DFT results

Within PET-OMat-S (machine-learned potential), rhombohedral Pb$_{2}$Si$_{3}$C$_{2}$Ge$_{3}$ [R3m] is found to have a formation energy of 0.51 eV atom⁻¹.
Within HSE, tetragonal LiKSe [P4/nmm] (uniaxially strained by -0.8% along [100]) is found to have a calculated minimum direct energy gap of 3.652 eV.
rhombohedral AlScN$_{2}$ [R$\bar{3}$m] was studied in GGA-PBE, where its calculated band-gap energy equals 0.77 eV.
tetragonal Ti$_{2}$CO$_{2}$ [I$\bar{4}$m2] (biaxially strained by -1.2% in the (110) plane) was studied in PET-OMat-S+D3(BJ) (machine-learned potential), where its E(ε) − E(0) equals 1.470 meV/atom and its avg. in-plane stress (+ = tension) equals -1.628 GPa.
4H diamond (carbon) [P6$_{3}$/mmc] was studied in GFN1-xTB (tight binding) (remark: without LO-TO splitting), where its highest phonon wavenumber at q = 0 (without LO–TO splitting) equals 1325 cm-1. Experiment gives C (diamond, Fd-3m) a highest zone-centre phonon of 1332 cm⁻¹ (single crystal, Raman).
Within WC, MgZn3O4 [Cm] is found to have a calculated minimum direct energy gap of 1.169 eV. Experiment gives Mg0.25Zn0.75O (alloy, wurtzite, P63mc) a band gap of 3.8 eV (film, 300 K, optical absorption).
hexagonal Zr$_{2}$SrBaO$_{6}$ [P$\bar{6}$m2] was studied in SevenNet-0 (machine-learned potential), where its volume per atom equals 17.1 Å³/atom.
antiperovskite PbCa$_{3}$O [Pm$\bar{3}$m] was studied in HSE, where its calculated minimum direct energy gap equals 0.387 eV.
Within GGA-PBEsol, ScAlO3 [R3c] (remark: doubtful) is found to have an electron band mass of 2.75 m0.
Within r²SCAN, TaTi3Si4 [Pmmm] (+3% biaxial strain in the (001) plane) is found to have a volume per atom of 15.2 Å³/atom.
Within GGA-PBEsol, trigonal NbTaCN [P3m1] (uniaxially strained by +1.5% along [0001]) is found to have a unit-cell edge length a of 3.212 Å, a lattice parameter c of 5.965 Å, a crystal density of 9.344 g/cm3, an average distance from each atom to its closest neighbor of 2.040 Å, a distance from carbon to the closest atom in its first coordination shell of 2.038 Å and a first-shell C bond distance (max.) of 2.080 Å.
Within GGA-PBE, rhombohedral AlFeLa$_{2}$O$_{6}$ [R$\bar{3}$] (remark: not the ground state) is found to have a formation energy of -2.80 eV atom⁻¹.
Within WC, orthorhombic TlGeI$_{3}$ [Cmcm] is found to have a volume per atom of 35.6 Å³/atom.
Within WC, κ-AlFe$_{3}$C is found to have a volume per atom of 10.3 Å³/atom.
Within RPBE, B2 FeCo (remark: doubtful) is found to have an average Fermi velocity of 3.772 10⁵ m/s.
monoclinic PtTaS$_{4}$ [C2/m] was studied in PBE+D3(BJ), where its volume per atom equals 19.1 Å³/atom.